{"compound": "BN", "space_group": "P-6m2", "system": "sheet, 1 layer", "method": "r2SCAN+rVV10", "formation energy [eV per atom]": -1.3}
{"compound": "monoclinic ZrO2", "space_group": "P21/c", "method": "revPBE", "remark": "doubtful: it includes the strain energy of another functional's geometry", "formation energy [eV per atom]": -3.5, "observed": "formation enthalpy = -258.2 kcal/mol (baddeleyite)"}
{"compound": "As5Ga6Sb", "space_group": "R3, #146", "method": "r2SCAN meta-GGA", "formation energy [eV per atom]": -0.4}
{"compound": "PbCdSeS", "space_group": "I-4m2", "method": "MACE-MPA-0 (machine-learned potential)", "formation energy [eV per atom]": -0.5}
{"compound": "Li4GeS3O", "space_group": "Cmc21", "method": "rSCAN", "remark": "doubtful: it includes the strain energy of another functional's geometry", "formation energy [eV per atom]": -1.4}
{"compound": "GeO8Sn3", "space_group": "I-42m, #121", "method": "DFT (PBEsol)", "remark": "doubtful: it includes the strain energy of another functional's geometry", "formation energy [eV per atom]": -1.6}
{"compound": "As2Ga2In3P3", "space_group": "Cm, #8", "method": "PBE+D3(BJ)", "remark": "doubtful: it includes the strain energy of another functional's geometry", "formation energy [eV per atom]": -0.2}
{"compound": "I2N2NbW", "space_group": "Cm, #8", "method": "PBE+D3(BJ)", "formation energy [eV per atom]": -0.1}
{"compound": "Al2AsGaSb2", "space_group": "Imm2, #44", "method": "r2SCAN meta-GGA", "formation energy [eV per atom]": -0.3}
{"compound": "rock-salt CHf", "space_group": "Fm-3m, #225", "method": "r2SCAN meta-GGA", "remark": "doubtful: it includes the strain energy of another functional's geometry", "formation energy [eV per atom]": -1.2, "observed": "formation enthalpy = -225.9 kJ/mol (cubic, 298 K)"}
{"compound": "2H-MoTe2", "method": "rev-vdW-DF2", "formation energy [eV per atom]": -0.2, "observed": "MoTe2 (P21/m): formation enthalpy = -84 kJ/mol (powder, 298.15 K, quoted from O'Hare and Hope)"}
{"compound": "F6HfLi2", "space_group": "P-31m, #162", "method": "r2SCAN meta-GGA", "remark": "doubtful: it includes the strain energy of another functional's geometry", "formation energy [eV per atom]": -3.7}